Calculated properties

| formula | symmetry | case | theory | calculated E$_{g}$^dir [eV] | lab value |
|---|---|---|---|---|---|
| hexagonal BGaN$_{2}$ | P$\bar{6}$2m | under 2 GPa pressure | HSE06@PBE | 3.433 | - |
| diaspore (AlHO$_{2}$) | - | - | GGA-PBE | 6.083 | - |
| BaCaTi2O6 | P4/mmm | -0.8% biaxial strain in the (110) plane | GGA-PBEsol | 1.988 | - |
| tetragonal O$_{2}$Sn | P4$_{2}$/nmc | - | GW (G0W0@PBE) | 1.935 | O2Sn (P42/mnm): band gap = 3.6 eV (n-type) |
| Ta2O5 | Pmm2 | - | mBJ | 3.998 | Ta2O5 (Amm2): band gap = 4.0 eV (powder, diffuse reflectance) |
| Ni2In-type Rb2S | P63/mmc | - | GW (G0W0@PBE) | 3.639 | - |
| monoclinic Ge$_{4}$SSe$_{2}$Te | Pm | - | DFT-LDA | 0.617 | - |
| tetragonal HfO$_{3}$Pb | I4/m | - | GGA-PBEsol | 2.255 | HfO3Pb (perovskite, Pbam): band gap = 3.4 eV (optical measurement) |
| tetragonal LuNbO$_{4}$ | P$\bar{4}$m2 | - | HSE06@PBE | 4.319 | - |
| W4S5Se3 | P3m1 | -2% biaxial strain in the (0001) plane | PBE0 | 2.919 | - |
| WMo3S4Se4 | Pm | +2% biaxial strain in the (001) plane, other dimensions held | HSE06@PBE | 1.429 | - |
| rhombohedral Pb$_{2}$SeTe | R$\bar{3}$m | - | GGA-PBEsol | 0.395 | PbSe0.5Te0.5 (alloy, Fm-3m): band gap = 0.3 eV (300 K, optical gap) |
| tetragonal MgO$_{2}$Zn | I4$_{1}$/amd | - | HSE06@PBE | 4.768 | MgO2Zn (alloy, P63mc): band gap = 4.5 eV (film) |
| trigonal Ba$_{3}$Nb$_{2}$O$_{9}$Sr | P$\bar{3}$m1 | - | PBE0@PBE | 5.662 | - |
| Y2In3N5 | R-3m | - | DFT-LDA | 1.351 | - |
| orthorhombic KNbO$_{3}$ | - | - | PBE0@PBE | 5.588 | - |